Computed values

According to r²SCAN+rVV10, BaSrBiSb2 (Imm2) has a heat of formation of -0.97 eV/atom. According to r2SCAN, Cd3Si8C8 (P3m1) has a heat of formation of -0.23 eV/atom. At the r2SCAN level, Tc4ZrSc (F-43m) shows a heat of formation of -0.32 eV/atom. According to r²SCAN+U, CoLiO2 (P-3m1) has a heat of formation of -1.65 eV/atom. Experiment gives CoLiO2 (R-3m) a formation enthalpy of -678.1 kJ/mol (powder, 298 K, high-temperature oxide melt drop solution calorimetry). At the r2SCAN level, Tl2RbF3 (P4/mmm) shows a heat of formation of -2.12 eV/atom. According to r2SCAN, TiSn2O4 (P42/mbc) has a heat of formation of -2.20 eV/atom. At the r2SCAN level, HgSb2S4 (C2/m) shows a heat of formation of -0.27 eV/atom. According to r2SCAN, ZnAg2GeS4 (I-42m) has a heat of formation of -0.46 eV/atom. In the lab, ZnAg2GeS4 (phase not stated) shows a formation enthalpy of -449.2 kJ/mol (298.15 K, from equilibrium with GeS, GeS2 and ZnS, extrapolated from about 500 K, EMF of galvanic cells). At the r2SCAN level, Sn4In (Cmmm) shows a heat of formation of 0.10 eV/atom. At the r2SCAN level, In2CaNa4 (C2/m) shows a heat of formation of -0.17 eV/atom. According to r2SCAN, Na4Zn3Ni9O16 (P2/m) has a heat of formation of -1.33 eV/atom. According to r2SCAN, ThLiSi (P-62m) has a heat of formation of -0.47 eV/atom. According to r2SCAN, Pb5Ba3S8 (R-3m) has a heat of formation of -1.31 eV/atom. According to r2SCAN, Al2BeMgTe5 (Cm) has a heat of formation of -0.61 eV/atom. According to PBE, ZrCrB4 (Cmmm) has a heat of formation of -0.72 eV/atom. At the r2SCAN level, K4ZnO4 (C2/m) shows a heat of formation of -1.30 eV/atom. According to r²SCAN+rVV10, Ba2AgPI2 (P63/mmc) has a heat of formation of -1.40 eV/atom. According to r²SCAN+D4, GeBr2 (P-3m1) has a heat of formation of -0.55 eV/atom. At the r2SCAN level, Sc7La9O24 (P-1) shows a heat of formation of -3.78 eV/atom. At the PBE level, ZnMo3Ti4 (Im-3m) shows a heat of formation of -0.09 eV/atom. At the r2SCAN level, Zr2HS3Cl3 (Cm) shows a heat of formation of -1.61 eV/atom. According to r2SCAN, CdPdMg (I4mm) has a heat of formation of -0.45 eV/atom. At the r2SCAN level, TaNa2H5 (R-3m) shows a heat of formation of -0.19 eV/atom. According to r2SCAN, NaCa2ReO6 (R-3) has a heat of formation of -2.48 eV/atom. At the r2SCAN level, MoV3H4 (C2/m) shows a heat of formation of -0.14 eV/atom. According to r²SCAN+rVV10, AlYI (P-3m1) has a heat of formation of -1.04 eV/atom. At the r²SCAN+rVV10 level, K3Pd2AuH7 (P2/m) shows a heat of formation of -0.27 eV/atom. According to r²SCAN+rVV10, BeCu2F6 (Pnma) has a heat of formation of -2.35 eV/atom. According to r2SCAN, KSm(CO3)2 (R-3) has a heat of formation of -2.27 eV/atom. According to r²SCAN+rVV10, SnNa2Se3 (Cmc21) has a heat of formation of -0.89 eV/atom. At the r²SCAN+rVV10 level, GeBrF (P212121) shows a heat of formation of -1.37 eV/atom. According to r²SCAN+rVV10, InBiLi2Te4 (I-42m) has a heat of formation of -0.55 eV/atom.